Computed values

TaAs (P-6m2), -3% biaxial strain in the (0001) plane; optB88-vdW; volume: 17.2 Å³ per atom
4H-GeC (P63mc), started as P63mc; r2SCAN+rVV10; volume: 12.0 Å³ per atom
Se (C2/m), at 6 GPa; DFT (PBE); volume: 21.1 Å³ per atom; vs measured: Se (P21/c) at ambient pressure: volume = 29.25 Å³/atom (150 K, diffraction)
CoNi3Si8 (Pmmm), +1.2% uniaxial strain along [001]; MACE-MPA-0 (machine-learned potential); volume: 13.3 Å³ per atom
Mo₂WN₃ (No. 12), uniaxial strain ε = +1.2% along [001]; SevenNet-0 (machine-learned potential); volume: 10.3 Å³ per atom
chalcopyrite ZnGeP₂ (No. 122), uniaxial strain ε = +1.5% along [001]; WC; volume: 19.9 Å³ per atom; vs measured: unstrained ZnGeP2 (I-42d): volume = 20.05 Å³/atom (diffraction)
ZrAl₂PbO₆ (No. 155); MACE-MPA-0 (machine-learned potential); volume: 10.9 Å³ per atom
SnPbTi₂O₆ (No. 148); DFT (PBE); volume: 15.9 Å³ per atom
Hf2TiNiSi4 (Pm); DFT (PBE); volume: 15.4 Å³ per atom
Mo₂W₃HfN₆ (No. 164), ε_biax = -2% in the (0001) plane; DFT (PBEsol); volume: 9.8 Å³ per atom
W₃Nb₂C₂N₃ (No. 187), ε_biax = +2% in the (0001) plane; DFT (PBE); volume: 11.1 Å³ per atom
HgMg₃S₂Se₂ (No. 8); DFT (PBE); volume: 25.8 Å³ per atom